Calculated properties

DFT-r2SCAN run on stannite ZnCu2GeSe4 [I-42m, #121], +1% (001) biaxial strain finished: mean atomic volume = 21.9 Å³/atom [measured: unstrained ZnCu2GeSe4 (I-42m): volume 21.73 Å³/atom (diffraction)]